First-principles data

AcTeBr (Pmmn) | r2SCAN+D4 | volume: 41.7 Å3/atom
ordered LiMg0.5Zn0.5Pt2 (#141) | r2SCAN | volume: 13.7 Å3/atom
PtPrSb (#186) | r2SCAN+rVV10 | volume: 24.5 Å3/atom
BaTl2Te2 (#166) | r2SCAN+rVV10 | volume: 38.2 Å3/atom
Zr2CTe2 (#166) | r2SCAN+rVV10 | volume: 22.1 Å3/atom
AlB2-type magnesium diboride | r2SCAN | volume: 9.6 Å3/atom; vs measured: volume = 9.68 Å³/atom (diffraction)
ordered AgTe0.25Se0.75S (#1) | PBEsol | volume: 22.8 Å3/atom
cotunnite-type strontium dichloride (#62) | r2SCAN+rVV10 | volume: 25.3 Å3/atom; vs measured: SrCl2 (Fm-3m): volume = 28.30 Å³/atom (diffraction)
wurtzite lithium chloride | r2SCAN+rVV10 | volume: 20.1 Å3/atom; vs measured: LiCl (Fm-3m): volume = 17.00 Å³/atom (diffraction)
Pm2Pt4P3 (I-4m2) | r2SCAN | volume: 18.2 Å3/atom
AgCsP2 (#54) | r2SCAN+rVV10 | volume: 28.2 Å3/atom
Zr2SnB (P63/mmc) | r2SCAN+rVV10 | volume: 19.3 Å3/atom
K2RbP (#225) | r2SCAN+rVV10 | volume: 31.0 Å3/atom
RbScP2O7 (R3m) | r2SCAN | volume: 15.1 Å3/atom
HfSe2Cl2 (C2/m) | r2SCAN+rVV10 | volume: 24.4 Å3/atom
BiAcSe (#139) | r2SCAN | volume: 32.1 Å3/atom
LiLaSbAs (P4/nmm) | r2SCAN | volume: 24.1 Å3/atom
ordered Sr0.5Ca0.5I0.5Br1.5 (#14) | r2SCAN+rVV10 | volume: 32.7 Å3/atom
antiperovskite InTi3N | PBEsol | volume: 14.3 Å3/atom
AlRh2Si (#225) | r2SCAN | volume: 13.0 Å3/atom
La3Ca2Ge3 (#193) | r2SCAN+rVV10 | volume: 29.0 Å3/atom
anti-Ruddlesden-Popper Ca4Sb2O (I4/mmm) | r2SCAN+rVV10 | volume: 25.2 Å3/atom; vs measured: volume = 25.53 Å³/atom (diffraction)
copper monoiodide-V | HSE06+D3 | volume: 24.8 Å3/atom; vs measured: CuI (F-43m): volume = 27.74 Å³/atom (diffraction)
β-uranyl sulphate (#14) | r2SCAN | volume: 15.5 Å3/atom; vs measured: volume = 15.08 Å³/atom (diffraction)
In4ScCsTe8 (#12) | r2SCAN+rVV10 | volume: 34.7 Å3/atom
NbAuHg2F6 (#162) | vdW-DF3-opt2 | volume: 15.8 Å3/atom
Na3AlH6 (R-3) | PBEsol | volume: 11.3 Å3/atom; vs measured: Na3AlH6 (P21/c): volume = 10.59 Å³/atom (diffraction)
TaTlK2S4 (#36) | r2SCAN+rVV10 | volume: 28.3 Å3/atom
La2ZnSiO6 (R-3) | r2SCAN | volume: 11.2 Å3/atom
OsZnK2O6 (#225) | r2SCAN | volume: 12.4 Å3/atom
Cs2MgC2O6 (#166) | r2SCAN | volume: 15.9 Å3/atom
NiCaF6 (#148) | r2SCAN+U | volume: 12.8 Å3/atom